With DFT (PBE), we obtain for CrTiNbN3 (P3m1) (-1% biaxial strain in the (0001) plane) (remark: doubtful) a magnetic moment per atom of 0.37 μB per atom.

Calculations on GaMn (No. 198) with DFT (PBEsol) yield a magnetic moment per atom of 1.02 μB per atom.

With DFT (PBE), we obtain for MnSrSO$_2$ (No. 123) (remark: not the ground state) a magnetic moment per atom of 0.67 μB per atom.

With DFT (PBEsol), we obtain for Ni$_6$FeMn (No. 123) (+3.6% biaxial (110) strain at constant perpendicular cell length) a magnetic moment per atom of 1.23 μB per atom.

Calculations on MnCrV$_2$O$_6$ (No. 11) with DFT (r2SCAN) yield a magnetic moment per atom of 1.10 μB per atom.

Calculations on VWF$_6$Cl$_2$ (No. 225) with DFT (PBE) yield a magnetic moment per atom of 0.30 μB per atom.

With TPSS, we obtain for ordered CoNiSi$_{0.5}$Ge$_{0.5}$ (No. 156) a magnetic moment per atom of 0.11 μB per atom.

With PBE+U, we obtain for VTi$_3$Na$_2$O$_9$ (No. 12) a magnetic moment per atom of 0.07 μB per atom.

Calculations on FeCuAsO$_4$ (No. 62) with DFT (r2SCAN) yield a magnetic moment per atom of 0.00 μB per atom.

Calculations on Gd3Pd7BC (P63/mmc) with PBE+U yield a magnetic moment per atom of 1.82 μB per atom.

With DFT (PBEsol), we obtain for Ag$_2$NiPd (No. 47) (alternating spin-up and spin-down (001) planes) a magnetic moment per atom of 0.00 μB per atom.

When Fe0.333Co0.333Ni0.333 (alloy, Fm-3m) is measured, the saturation moment per atom is 1.702 μB (5 K, SQUID magnetometry). Calculations on NiFeCo (No. 156) with PW91 yield a magnetic moment per atom of 1.57 μB per atom.

Calculations on NiNd2Si3 (P-6m2, No. 187) with DFT (PBEsol) yield a magnetic moment per atom of 1.10 μB per atom.

With PBE+U, we obtain for TaNiLiO$_4$ (No. 5) a magnetic moment per atom of 0.14 μB per atom.

With DFT (LDA), we obtain for manganese(II) metavanadate (MnV$_2$O$_6$) (No. 12) (at 12 GPa) a magnetic moment per atom of 0.53 μB per atom.

Calculations on MnNa$_2$F$_6$ (No. 225) with rVV10+U yield a magnetic moment per atom of 0.33 μB per atom.

With DFT (r2SCAN), we obtain for BiMoF (No. 187) a magnetic moment per atom of 0.36 μB per atom.

With DFT (r2SCAN), we obtain for RuNi (No. 123) (in the unit cell of NiFe) a magnetic moment per atom of 0.00 μB per atom.

Calculations on AlCoFe$_2$ (No. 123) (+3% [110]/[001] shear strain) with DFT (PBEsol) yield a magnetic moment per atom of 1.37 μB per atom.

With PBE+U, we obtain for Fe$_3$La$_4$O$_{10}$ (No. 139) a magnetic moment per atom of 0.26 μB per atom.

In experiments on MnLaSi2 (Cmcm), the net moment is 0.45 μB/atom (extrapolated to infinite field, at 4.2 K, by magnetic measurements, on a polycrystal). With DFT (PBE), we obtain for MnLaSi$_2$ (No. 63) (+3.6% equibiaxial strain in (100)) a magnetic moment per atom of 0.49 μB per atom.

Calculations on Hg2Cr2OF6 (I41/amd) with PBE+U yield a magnetic moment per atom of 0.00 μB per atom.

With RPBE, we obtain for Al$_2$PtCo (No. 123) (+2% equibiaxial strain in (001)) a magnetic moment per atom of 0.18 μB per atom.

Calculations on CrVLi$_2$O$_4$ (No. 12) with DFT (LDA) yield a magnetic moment per atom of 0.00 μB per atom.

With DFT (PBEsol), we obtain for CoPtW$_6$ (No. 200) (in the unit cell of W$_6$PtAl) a magnetic moment per atom of 0.23 μB per atom.

Calculations on FeCoSn2 (P6/mmm) (+3.6% biaxial strain in the (0001) plane, other dimensions held) with DFT (PBE) yield a magnetic moment per atom of 0.48 μB per atom.

With MS2, we obtain for TiSiCSn (No. 156) a magnetic moment per atom of 0.07 μB per atom.

Calculations on SrCaRu2O6 (I-42m) (+1% biaxial strain in the (001) plane) with DFT (PBEsol) yield a magnetic moment per atom of 0.35 μB per atom.

With DFT (r2SCAN), we obtain for CuNi$_4$Co$_2$Fe (No. 25) a magnetic moment per atom of 1.13 μB per atom.

Experiment gives LaMn7O12 (C2/m) a net moment of 0.2 μB/atom (a remanent moment, at a low temperature, by magnetisation measurements, on a polycrystal). With PBE+U, we obtain for LaMn7O12 (C2/m) a magnetic moment per atom of 1.40 μB per atom.

Calculations on VGaCGe (No. 156) with DFT (PBEsol) yield a magnetic moment per atom of 0.20 μB per atom.

Calculations on NiPd$_2$CoFe$_4$ (No. 160) with DFT (LDA) yield a magnetic moment per atom of 1.71 μB per atom.